MgTa2O6 (P42/mnm), -4.5% biaxial strain in the (001) plane by HSE06 hybrid DFT -> theoretical VBM–CBM gap 4.78 eV; vs experiment: MgTa2O6 (P42/mnm): optical gap = 4.28 eV (at an unstated temperature, from the absorption edge in transmission, on a single crystal)
C$_{5}$H$_{8}$S$_{3}$ (C2/c, No. 15) by HSE06+D3 -> d$_{avg}$ (S site to first-shell neighbours) 1.739 Å